Simulation summary

PBEsol predicts that SnSi₂ [C2/m] (uniaxial strain ∥ [001]: +1%) has an average volume per atom of 24.0 A^3/atom.

r2SCAN gives ordered Hf₀.₅Zr₀.₅N [P6̄m2] a density of states within about 0.2 eV of the Fermi energy of 0.257 states/eV per atom.

PBE+D3(BJ) gives Ba₂OS [R3̄m] ((0001) plane strained biaxially by +2%, remaining dimensions unchanged) a total energy per atom referenced to zero strain of 7.960 meV per atom and a mean in-plane stress σ∥ (positive = tensile) of 2.262 GPa.

PBEsol gives KBiHf₂O₆ [Amm2] a conduction-band effective mass of 1.07 m0.

PBEsol predicts that Zr₂Si₃CGe₄ [R3m] has a density of 5.401 g/cm^3, an avg. NN distance rNN of 2.328 angstrom, an a of 3.143 angstrom, a unit-cell edge length c of 61.37 angstrom and an average nearest-neighbor distance at the 4-coordinate Zr site of 2.793 angstrom.

LDA predicts that Ga₃N₂Sb [P3m1] (remark: doubtful: it includes the strain energy of another functional's geometry) has an enthalpy of formation of -0.39 eV per atom.

r2SCAN gives Ag₃CuIn₈ [C222] an average volume per atom of 21.7 A^3/atom.

LDA gives Nb2CN [P4/nmm] (remark: doubtful) a density of states within about 0.4 eV of the Fermi energy of 0.460 states/eV per atom.

PBE predicts that SnSi₃CGe₃ [Cm] (-0.75% biaxial strain parallel to (001)) has a maximum distance from Ge to its first-shell neighbors of 2.666 angstrom and a lattice strain perpendicular to the (001) planes of 0.591 %.

revPBE gives CdZn₂ [P6/mmm] a c33 of 65.90 GPa, a c44 of 2.64 GPa and a Hill-averaged Poisson ratio of 0.406.

r2SCAN predicts that trigonal Mg₃As₂ has an average volume per atom of 21.1 A^3/atom. Experimentally, Mg3As2 (Pn-3m) has a volume of 22.70 Å³/atom (diffraction).

PBEsol predicts that BaFe₂SnO₆ [P4/mmm] has a net magnetic moment μ of 0.63 μB/atom.

r2SCAN gives K2Zn6O7 [P42/mnm] (-1.6% biaxial strain in the (001) plane) an average volume per atom of 12.8 A^3/atom. Experiment gives unstrained K2Zn6O7 (P42nm) a volume of 13.20 Å³/atom (diffraction).

SCAN gives LaCrTeO₆ [P3̄1m] a density of states within about 0.4 eV of the Fermi energy of 0.281 states/eV per atom, a spin polarization ratio near the Fermi energy of 58.64 % and a largest local magnetic moment (spin contribution) of 2.362 μB.

PET-OMat-S (machine-learned potential) gives InScMn₂O₆ [P3̄m1] (-3.6% biaxial strain parallel to (0001)) an average volume per atom of 11.4 A^3/atom.

PET-OMat-S (machine-learned potential) predicts that a sheet of ordered In₀.₅Ga₀.₅Se (remark: without LO-TO splitting) has a highest Γ-point phonon frequency of 253 cm-1.

LDA predicts that Hf3SSe5 [P3m1] (remark: doubtful: it includes the strain energy of another functional's geometry) has an enthalpy of formation of -1.40 eV per atom.

MACE-MPA-0+D3(BJ) (machine-learned potential) predicts that ordered Sn₀.₇₅Si₀.₂₅O₂ [Cmmm] (Pmmm configuration, 50% heteroatomic pairs) has a ΔE relative to the Immm configuration of -16.69 meV per atom.

PBE gives ZrN [Fm3̄m] (same cell size and shape as InN) a c44 of 111.9 GPa, a Hill-averaged Poisson ratio of 0.223, a polycrystalline longitudinal sound velocity of 7.223 km/s, a transverse wave speed cT in a polycrystalline solid of 4.312 km/s and an elastic Debye temperature θD of 604.7 K. Experimentally, unstrained ZrN (B1, Fm-3m) has a Debye temperature of 515 K (calorimetric, computed per mole of metal atoms only, low-temperature specific heat). Experimentally, unstrained ZrN (Fm-3m) has a Poisson's ratio of 0.25. Experimentally, unstrained ZrN (rock salt, Fm-3m) has a C44 of 138 GPa.

PW91 gives Co4NiAl5 [P4/m] (-2.4% biaxial strain in the (001) plane) a net magnetic moment μ of 0.10 μB/atom.

GW (G0W0 from PBE) predicts that A-type Y₂O₃ [P3̄m1] (+2% biaxial strain parallel to (101̄0)) has a computed E_gap of 5.83 eV. Experiment gives unstrained Y2O3 (Ia-3) a band gap of 5.6 eV (approximate).

PBE gives YNbO4 [P21/c] (+1.2% uniaxial strain along [001]) a maximum distance from Nb to its first-shell neighbors of 2.072 angstrom and a mean transverse strain ε_trans of -0.397 %.

PBE gives Fe₅Co₃ [Cmmm] (-0.75% biaxial strain parallel to (001)) an average volume per atom of 11.3 A^3/atom.

PBE gives Mo₂N [R3̄m] (uniaxial strain ∥ [0001]: -0.75%) a density of states within about 0.2 eV of the Fermi energy of 0.570 states/eV per atom and a ⟨vF⟩ of 4.150 10⁵ m/s.

r2SCAN gives TaVN₂ [P3m1] a density of 9.475 g/cm^3, an avg. NN distance rNN of 2.012 angstrom, an a of 3.532 angstrom, a unit-cell edge length c of 12.65 angstrom and an average nearest-neighbor distance at the 4-coordinate V site of 2.032 angstrom.

MACE-MPA-0 (machine-learned potential) gives AlIn₅SbAs₅ [Pm] (remark: without LO-TO splitting) a highest Γ-point phonon frequency of 328 cm-1.

MACE-MPA-0 (machine-learned potential) gives LiCuHgI₄ [P222] a K0 of 14 GPa.

MACE-MPA-0 (machine-learned potential) predicts that Sr2HfNbO6 [P4/m] (remark: without LO-TO splitting) has a highest Γ-point phonon frequency of 673 cm-1.

PBE gives AgNbO₃ [Cmcm] a computed E_gap of 0.94 eV. In the lab, AgNbO3 (Pbcm) shows a band gap of 2.8 eV (polycrystal, UV-vis absorption).

CHGNet 0.3.0 (machine-learned potential) predicts that ordered In₀.₅Ga₀.₂₅Sc₀.₂₅N [I4̄] (+2.4% biaxial strain parallel to (100)) has an average volume per atom of 14.8 A^3/atom.

PW91 predicts that α-Ga2O3 [R-3c] (+1% uniaxial strain along [0001]) has a computed Eg^dir of 2.938 eV. In the lab, unstrained Ga2O3 (α (corundum), R-3c) shows a smallest direct gap of 5.3 eV.

optB88-vdW gives TiV₂ [Fd3̄m] (+1.5% strain along [111], no Poisson relaxation) a density of states within about 0.2 eV of the Fermi energy of 2.595 states/eV per atom.